Q: What does r2SCAN give for Al1 Br6 Cd1 Rb1 (space group #149) (remark: without LO-TO splitting)?
A: The ω_max(Γ) is 295 cm^-1.

Q: What does PET-OMAD-S (machine-learned potential) give for Hg1 Pb4 S2 Se3 (space group #160) (remark: without LO-TO splitting)?
A: The ω_max(Γ) is 222 cm^-1.

Task: estimate the r2SCAN result for Zr2NiGe (space group P21/m) (remark: without LO-TO splitting).
Answer: ω_max(Γ) 239 cm^-1

Task: estimate the r2SCAN result for NiAs-type BaO (space group P63/mmc) (remark: without LO-TO splitting).
Answer: ω_max(Γ) 432 cm^-1
Experiment gives BaO (Fm-3m) a highest zone-centre phonon of 146 cm⁻¹ (infrared TO mode).

Task: estimate the PET-OMat-S (machine-learned potential) result for Ni1 Ru1 Sc1 Zn1 (space group #47) (remark: without LO-TO splitting).
Answer: ω_max(Γ) 267 cm^-1

Task: estimate the PBEsol result for Ga1 Mg2 Ru1 (space group #44) (remark: without LO-TO splitting).
Answer: ω_max(Γ) 330 cm^-1

Q: What does r2SCAN give for AlGa2P2Sb (space group Cm) (+2% biaxial strain in the (100) plane) (remark: without LO-TO splitting)?
A: The ω_max(Γ) is 414 cm^-1.

Q: What does LDA+SOC give for Fr2NaH3 (space group I4/mmm) (remark: without LO-TO splitting)?
A: The ω_max(Γ) is 817 cm^-1.

Q: What does PBEsol give for NiAg8 (space group I4/mmm) (remark: without LO-TO splitting)?
A: The ω_max(Γ) is 176 cm^-1.

Task: estimate the PET-MAD-S 1.6 (machine-learned potential) result for LaGaAsF (space group P4/nmm) (remark: without LO-TO splitting).
Answer: ω_max(Γ) 269 cm^-1

Q: What does SevenNet-0 (machine-learned potential) give for Ba1 Ga2 O4 (space group #182) (remark: without LO-TO splitting)?
A: The ω_max(Γ) is 825 cm^-1.

Q: What does r2SCAN give for Mg1 Pb3 S4 (space group #166) (remark: without LO-TO splitting)?
A: The ω_max(Γ) is 285 cm^-1.

Task: estimate the PBEsol result for K2NaAlF6 (space group Fm-3m) (remark: without LO-TO splitting).
Answer: ω_max(Γ) 588 cm^-1
As measured, it has a highest zone-centre phonon of 590 cm⁻¹ (infrared band).

Task: estimate the PET-OMat-S (machine-learned potential) result for Cl6 In1 Li2 Na1 (space group #146) ((101̄0) plane strained biaxially by -2.4%) (remark: without LO-TO splitting).
Answer: ω_max(Γ) 278 cm^-1

Q: What does PBEsol give for Br1 I2 Li2 Na1 (space group #139) (pressure: 4 GPa) (remark: without LO-TO splitting)?
A: The ω_max(Γ) is 237 cm^-1.

Task: estimate the PBEsol result for F6 Ge1 Li1 Rb1 (space group #149) (under +1.2% shear between [0001] and [11̄00]) (remark: without LO-TO splitting).
Answer: ω_max(Γ) 585 cm^-1

Task: estimate the r2SCAN result for O2 S1 Sc2 (space group #194) (remark: without LO-TO splitting).
Answer: ω_max(Γ) 621 cm^-1

Q: What does r2SCAN give for MgZn3Se4 (space group Pm) (on the lattice of MgZn3S4) (remark: without LO-TO splitting)?
A: The ω_max(Γ) is 376 cm^-1.

Task: estimate the LDA result for Ag2 Cs1 I3 (space group #71) (remark: without LO-TO splitting).
Answer: ω_max(Γ) 139 cm^-1

Q: What does PBEsol give for C2 Cr2 Nb1 (space group #166) (remark: without LO-TO splitting)?
A: The ω_max(Γ) is 628 cm^-1.

Task: estimate the PET-OMAD-S (machine-learned potential) result for ordered MgS₀.₅Te₀.₅ (space group #166) (remark: without LO-TO splitting).
Answer: ω_max(Γ) 316 cm^-1

Q: What does rVV10 give for α-KrF₂ (space group #139) (pressure: 2 GPa) (remark: without LO-TO splitting)?
A: The ω_max(Γ) is 471 cm^-1.

Q: What does rVV10 give for B3 Ca4 N6 Na1 (space group #229) (remark: without LO-TO splitting)?
A: The ω_max(Γ) is 1727 cm^-1.

Q: What does r2SCAN give for S2 Se2 Sn7 Te3 (space group #166) (remark: without LO-TO splitting)?
A: The ω_max(Γ) is 210 cm^-1.